Computed values

Crystal, Space group, System, Functional, Remark, Result, measured
Ag₂Mg₂CO, "R3m, No. 160", +0.8% biaxial strain in the (0001) plane, PBEsol, -, volume 15.0 Å³ per atom, -
Ru4PbSi3, R3, -, MACE-MPA-0 (machine-learned potential), -, shear modulus (VRH average) 72.96 GPa; Young's modulus E in the Hill approximation 188.6 GPa; C11 292.1 GPa; C12 127.5 GPa; C13 92.49 GPa; C33 195.7 GPa, -
GeTeO₄, "Cmmm, No. 65", -, PBE, -, formation enthalpy -1.10 eV per atom, -
α-LiFeO2-type lithium indium oxide, -, at 10 GPa, PBEsol, -, electron effective mass 0.32 m_e, -
CsCl-type LiPb, -, -1.2% uniaxial strain along [110], PET-MAD-S 1.6 (machine-learned potential), -, volume 22.2 Å³ per atom, unstrained LiPb (Pm-3m): volume = 21.84 Å³/atom (diffraction)
zinc-blende gallium(III) nitride, "F4̄3m, No. 216", +2% biaxial strain in the (001) plane, PBEsol, without LO-TO splitting, top zone-centre optical mode 526 cm-1, unstrained GaN (F-43m): highest zone-centre phonon = 552 cm⁻¹
La₂Pd₃IrPb₄, "P4mm, No. 99", -, r2SCAN, -, electronic DOS in a window of about ±0.2 eV centered on the Fermi energy 0.629 states/eV per atom, -
anatase (titania), -, -0.8% biaxial strain in the (100) plane, LDA, -, theoretical electronic band gap 2.02 eV, "unstrained TiO2 (anatase, I41/amd): band gap = 3.2 eV"